Calculated properties

Q: What does r2SCAN meta-GGA give for Rb₂Ag₂ZrSe₄ (C222) (under 4 GPa pressure)?
A: The volume per atom is 27 Å^3/atom.

Q: What does HSE06 hybrid DFT give for Pb₂ZnSnSe₂S₂ (Pm)?
A: The calculated band gap E_g is 0.3 eV.

Measurements on C10H12Br2CuN4O2 (P-1) find a = 3.926, b = 7.471, c = 11.568 Å (single crystal, 123 K, single-crystal X-ray diffraction, on the paper's own axes).
Task: estimate the r²SCAN+D3(BJ) result for C10H12Br2CuN4O2 (P-1) (at 1 GPa).
Answer: cell length a 3.783 angstrom, unit cell dimension b 7.254 angstrom, cell parameter along the c axis 11.34 angstrom, ρ_calc 2.399 g/cm³, average nearest-neighbor distance 1.261 angstrom and min. Cu–1NN distance 2.006 angstrom

Q: What does M11 give for Cs₂AuBi (Cmcm) (under biaxial strain of +1.5% in the (100) plane)?
A: The calculated band gap E_g is 4.9 eV.